Calculations on V6O13 in C2 with HSE06 hybrid DFT yield a calculated VBM–CBM gap of 1.78 eV. Experiment gives V6O13 (phase not stated) a band gap of 0.12 eV (100 K, insulating phase, approximate, angle-integrated photoemission gap, soft X-ray photoemission).
Calculations on a Co2MnSn(1 1 0) slab in F-43m with r2SCAN meta-GGA yield an E_vac − EF of 4.48 eV.
With r2SCAN+rVV10, we obtain for a tetragonal AgInS2(1 0 2) slab a surface energy γ of 0.61 J/m2.
With r2SCAN+U, we obtain for ordered W0.5Mo0.5O2 in P21/c a net magnetic moment μ of 0.67 Bohr magnetons per atom.
Calculations on the (211) surface of Sr4Al6O12S in I-43m with r2SCAN meta-GGA yield a surface energy γ of 1.36 J/m2.
Calculations on Sb4SiSe8 in F-43m with r2SCAN+rVV10 yield a modulus of rigidity (G) of 6 GPa and a Young's modulus (Y) of 18 GPa.
With r2SCAN meta-GGA, we obtain for an orthorhombic CaNbO3(1 2 0) slab a surface energy γ of 1.46 J/m2.
With HSE06 hybrid DFT, we obtain for ordered InAs0.5P0.5 in P-4m2 a mean atomic volume of 27.1 Å^3/atom.
With r2SCAN meta-GGA, we obtain for a TiTa8(3 0 1) slab in I4/mmm a surface energy γ of 2.46 J/m2.
With r2SCAN meta-GGA, we obtain for a RbLiZn3O4(1 0 0) slab in Cm (remark: may be polar) a surface energy γ of 0.72 J/m2.
With the RPA on the volume (on r2SCAN's orbitals), we obtain for Th2NiP2 in P63/mmc a V0 (RPA) of 20.62 Å^3/atom.
Calculations on mitscherlichite (K2CuCl4·2H2O) with r2SCAN+rVV10 yield a mean atomic volume of 16.2 Å^3/atom. Measurements on K2CuCl4·2H2O (P42/mnm) find a volume of 17.06 Å³/atom (diffraction).
With r2SCAN meta-GGA, we obtain for the (10-1) surface of Ge5Si11 in P1 (remark: may be polar) a surface energy γ of 1.46 J/m2.
Calculations on SrBi6V4O20 in P-1 with HSE06 hybrid DFT yield a calculated VBM–CBM gap of 4.21 eV.
Calculations on AgPtO2 in P2/m with HSE06 hybrid DFT yield a calculated VBM–CBM gap of 1.78 eV.
With r2SCAN meta-GGA, we obtain for FeCo4In5 in P4/mmm a crystal density of 9.24 g/cm³, an energy above the convex hull of competing phases of 259 meV per atom, an atomization energy per atom of 3.35 eV atom⁻¹ and a D(EF) of 0.32 per eV per atom.
With r2SCAN+rVV10, we obtain for ScSbTe in Pnma a crystal density of 6.47 g/cm³, an energy above the convex hull of competing phases of 65 meV per atom and an atomization energy per atom of 4.16 eV atom⁻¹.
Calculations on a Sr3Ga2O6(1 0 0) slab in I4/mmm with r2SCAN+rVV10 yield a surface energy γ of 1.15 J/m2.
Calculations on BaSr2(AsO4)2 in R-3m (element: O) with r2SCAN, with a core hole yield an average O 1s core-electron binding energy (CEBE) in the core-hole approach of 528.38 eV and a span of 1s XPS binding energies over all oxygen sites of 0.18 eV.
With diffusion Monte Carlo on cohesion (with LDA's fixed nodes, against r2SCAN), we obtain for CaSc2F8 in I-42m a diffusion Monte Carlo correction to the cohesive energy of 0.02 eV atom⁻¹.
Calculations on a rock salt CaTe(1 0 0) slab with r2SCAN meta-GGA yield an E_vac − E_VBM of 4.87 eV.
With r2SCAN meta-GGA, we obtain for HfFe4Al8 in I4/mmm a net magnetic moment μ of 0.48 Bohr magnetons per atom.
With r2SCAN+U, we obtain for MgMnTi2O6 in R-3 a formation enthalpy of -3.04 eV atom⁻¹.
Calculations on Mn5O8 in C2/m with DFT (HSE06) yield a HSE06 starting-point band gap for G0W0 of 2.47 eV.
Calculations on Sr3B2S6 in C2/c with HSE06 hybrid DFT yield a calculated VBM–CBM gap of 3.29 eV.
With r2SCAN meta-GGA, we obtain for BeCdGe2P4 in I-4 a formation enthalpy of -0.21 eV atom⁻¹.
With r2SCAN+DMFT at 600 K with a fixed double counting, paramagnetic, we obtain for LaCrSe3 in Pnma a largest single-axis instantaneous local moment from dynamical mean-field theory of 3.44 μB and a largest long-lived local moment along one axis in paramagnetic DMFT of 3.20 μB.
Calculations on a L21 Co2ZnGe(3 3 1) slab with r2SCAN meta-GGA yield a surface energy γ of 1.68 J/m2.
With r2SCAN meta-GGA, we obtain for an AgAsO3(11-20) slab in R-3 a surface energy γ of 0.54 J/m2.
With HSEsol, we obtain for Sr2Zn3Sn6 in Cmcm a formation enthalpy of -0.35 eV atom⁻¹.
With r2SCAN meta-GGA, we obtain for SrAuGa in Imm2 a net magnetic moment μ of 0.00 Bohr magnetons per atom.
With r2SCAN meta-GGA, we obtain for CsK2Au7 in Amm2 a compression modulus of 55 GPa.